DFT results

With LAK, we obtain for SnTiCa$_{2}$O$_{6}$ (P4/mmm, No. 123) a harmonic mean of the directional hole effective masses of 1.196 m_0. Calculations on SnTi$_{2}$ (P6$_{3}$/mmc, No. 194) ((0001)-plane biaxial strain: +1%) with PBEsol yield an atomic volume of 18 Å³/atom. When unstrained SnTi2 (P63/mmc) is measured, the volume is 17.81 Å³/atom (diffraction). Calculations on LaYSi$_{2}$O$_{7}$ (C2, No. 5) with PBEsol yield an incompressibility of 128 GPa. With PBEsol, we obtain for 2H delafossite copper(I) aluminate (at 5 GPa) a dilatation ΔV/V of -2.691 %. With PBE, we obtain for Ta3NbC2N2 (P3m1) (+2% uniaxial strain along [0001]) an atomic volume of 14 Å³/atom. With MACE-MPA-0 (machine-learned potential), we obtain for Nb$_{2}$YLaO$_{8}$ (C2, No. 5) (applied [001]–[010] shear of +2.25%) an E(ε) − E(0) of 0.858 meV/atom and a σ$_{shear}$ of 0.898 GPa. With MACE-MPA-0 (machine-learned potential), we obtain for TiBe$_{2}$GeO$_{6}$ (R3, No. 146) a lowest zone-center optical phonon frequency (negative if imaginary) of 116.4 cm⁻¹. Calculations on ordered Si$_{0.5}$Ge$_{2.5}$N$_{4}$ (Pm, No. 6) with HSE06@PBE yield a theoretical minimum direct band gap of 4.031 eV. With LDA, we obtain for Heusler AlMn$_{2}$V (Fm-3m, No. 225) (remark: doubtful) a DOS within ~0.2 eV of E$_{F}$ of 0.686 states/eV per atom, an average band velocity magnitude at E$_{F}$ of 2.376 10⁵ m/s, a spin polarisation near the Fermi level of -91.56 % and a largest local spin magnetic moment μ$_{spin}$ of 1.383 Bohr magnetons. In experiments on it, the ordered moment is 1.5 μB (for Mn, give or take 0.3, by neutron diffraction). With PET-OMat-S (machine-learned potential), we obtain for Al$_{3}$PAs$_{2}$ (C222, No. 21) an isotropic shear modulus μ (Hill approximation) of 41.58 GPa, a Young's modulus (Voigt–Reuss–Hill average) of 104.5 GPa, a highest phonon frequency at q = 0 for the cell used in the calculation of 413.3 cm⁻¹ and an energy per atom referenced to the I-4m2 atomic arrangement of -0.976 meV/atom. Calculations on RuCdPSb (R3m, No. 160) (fixed CdRuPAs cell) with LDA yield a theoretical electronic band gap of 0.0 eV. Calculations on TiZnMnO$_{4}$ (Imma, No. 74) (under uniaxial strain of -1.5% in the [001] direction) with SevenNet-0 (machine-learned potential) yield an atomic volume of 12 Å³/atom.